DFT results

crystal, symmetry, system, measured, functional, remark, result
monoclinic LiVO3, C2/c, -, -, derived from a symmetry test for piezoelectricity, -, thin-film sensor figure of merit (FOM) under substrate clamping 0.0 GV/m
IrAs3 (iridium triarsenide), Im-3, -, -, DFT (r2SCAN), -, magnetic moment 0.00 μ_B/atom
BeSc4SiS3, P3m1, -, -, DFT (r2SCAN), -, modulus of elasticity in shear 70 GPa; Young's modulus (Y) 171 GPa
InAlF6, P312, temperature: 300, -, Boltzmann equation in the hybrid HSE06, -, "orientation-averaged phonon thermal conductivity at 300 K calculated with the HSE06 hybrid functional 10.0 W m-1 K-1; smallest principal value of the HSE06 BTE lattice thermal conductivity tensor at 300 K 8.04 W m-1 K-1; anisotropy factor κ_lat(max)/κ_lat(min) at T = 300 K from the BTE with the HSE06 hybrid functional 1.73; mean relative phonon linewidth at 300 K (BTE, HSE06) 1.89 %; off-diagonal fraction κOD/κL at 300 K from phonon Boltzmann transport at the HSE06 level 2.46 %"
LaAsSe, Pnma, -, -, hybrid DFT (HSE06), -, calculated Eg 0.00 eV
Ta2V4O9, P-3c1, -, -, DFT (r2SCAN), -, max. atomic moment 1.90 Bohr magnetons; magnetic polarization J 0.00 T; E(lowest non-FM order) − E(FM) -297 meV per magnetic atom
SnSb (tin antimonide), R-3m, -, -, DFT (r2SCAN), -, magnetic moment 0.00 μ_B/atom
CuAl4O8H3, P-6m2, -, -, DFT (r2SCAN), without LO-TO splitting, highest Γ-point phonon frequency 1984 cm⁻¹
BaTe2O6, Cmcm, -, -, r2SCAN+rVV10, -, volume 14.4 Å^3/atom
TlBa6Ag3Te14, P63/mcm, -, -, r2SCAN+rVV10, -, magnetic moment 0.00 μ_B/atom
RaNd2BeO5, I4/mcm, -, -, DFT (r2SCAN), -, modulus of elasticity in shear 81 GPa; Young's modulus (Y) 205 GPa
Th3P4, I-43d, -, band gap = 0.44 eV (experimental value quoted from Schoenes et al.), hybrid DFT (HSE06), -, calculated Eg 0.67 eV
ScMn4Co8Ga3, Pm-3m, -, -, DFT (r2SCAN), -, ρ_calc 8.19 g/cc; energy relative to competing phases 87 meV per atom; E_coh 4.14 eV per atom; N(EF) 0.92 per eV per atom
(230) ordered ZnTe0.75S0.25 surface, Pmc21, -, -, DFT (r2SCAN), -, specific surface energy 0.29 J m⁻²
delafossite LaCuO2, -, -, -, r2SCAN+U, -, magnetic moment 0.00 μ_B/atom
Cu2Ge2Te3, R-3m, -, -, DFT (r2SCAN), -, ρ_calc 6.65 g/cc; energy relative to competing phases 138 meV per atom; E_coh 3.17 eV per atom
InGa2N3, Imm2, start: HSE06, -, G0W0@HSE06, -, lowest direct HSE06+G0W0 bandgap 2.34 eV; Eg^dir − Eg (HSE06+G0W0) 0.00 eV
Sr3LaGe4O12, Im-3m, -, -, DFT (r2SCAN), -, lowest of the three principal plasma energies 3.41 eV; intermediate-to-maximum principal plasma frequency ratio 1; solar absorptance of a flat surface 61 %; luminous transmittance in daylight (10 nm film) 98 %; quasi-static Q_LSPR (−ε1/ε2) at 633 nm 0.00; optical reflectance for 633 nm light 0.00 %
LiCa5Mg9P9S, P3m1, -, -, hybrid DFT (HSE06), -, ρ_calc 2.30 g/cc; energy relative to competing phases 9 meV per atom
Bi2Te3 (bismuth telluride), P63/mmc, -, Bi2Te3 (R-3m): volume = 33.95 Å³/atom (diffraction), vdW-DF-cx, -, volume 34.9 Å^3/atom
blossite (copper pyrovanadate), -, -, Cu2V2O7 (phase not stated): bulk modulus = 64 GPa, r2SCAN+U, -, bulk modulus B0 80 GPa
OsSb2 (osmium diantimonide), Pnnm, (001)-oriented surface, -, DFT (r2SCAN), -, specific surface energy 1.42 J m⁻²
Ni5SnTe2, I4/mmm, -, -, r2SCAN+rVV10, the magnetic order is undecided, max. atomic moment 0.19 Bohr magnetons; magnetic polarization J 0.00 T; magnitude of the spin polarisation P at the Fermi energy 0.00 %; E(lowest non-FM order) − E(FM) -1 meV per magnetic atom
NaTaMoO6, P1, -, -, "r2SCAN+U, an upper bound", -, polar well depth 15.5 meV per atom; ferroelectric switching barrier 15.5 meV per atom
AgScGeSe3, R3m, -, -, DFT (r2SCAN), -, bulk modulus B0 51 GPa
Mo2I, P-3m1, -, -, DFT (r2SCAN), -, formation enthalpy 1.33 eV per atom
ZnSb2O6, P42/mnm, -, "band gap = 3.35 eV (powder, UV-vis diffuse reflectance)", hybrid DFT (HSE06), -, calculated Eg 2.77 eV
VS (vanadium monosulfide), Cmcm, -, -, Boltzmann equation in r2SCAN+rVV10, without scattering by spins, "lattice thermal conductivity anisotropy ratio κ_max/κ_min at 300 K (BTE, r2SCAN) 1.45; smallest eigenvalue of the κL tensor at 300 K (r2SCAN-BTE) 9.74 W m-1 K-1; average κ_lat (r2SCAN+vdW, 300 K) 12.2 W m-1 K-1"
ZrTiO4, P21, -, -, r2SCAN+rVV10, -, pressure derivative of the average refractive index (dn/dP) 7.36 10⁻³ per GPa; maximum stress-optic coefficient 20.03 per TPa; largest longitudinal-mode acousto-optic figure of merit 19.00 10⁻¹⁵ s³/kg; largest Brillouin scattering figure of merit n⁷p²/ρv 1694 10⁻⁹ m² s/kg
(11-20) MgAl3 surface, P3m1, -, -, DFT (r2SCAN), -, specific surface energy 0.81 J m⁻²
CsMg5ZnAl5Te14, P1, -, -, hybrid DFT (HSE06), -, calculated minimum vertical gap between the valence and conduction bands 2.96 eV
chalcopyrite copper aluminum disulfide, -, carriers: electrons, -, "PBEsol, with the gap widened to HSE06's", -, ion-clamped dielectric constant (Eg increased to the HSE06 value) 5.6; static dielectric constant with the band gap corrected to the HSE06 value 7.5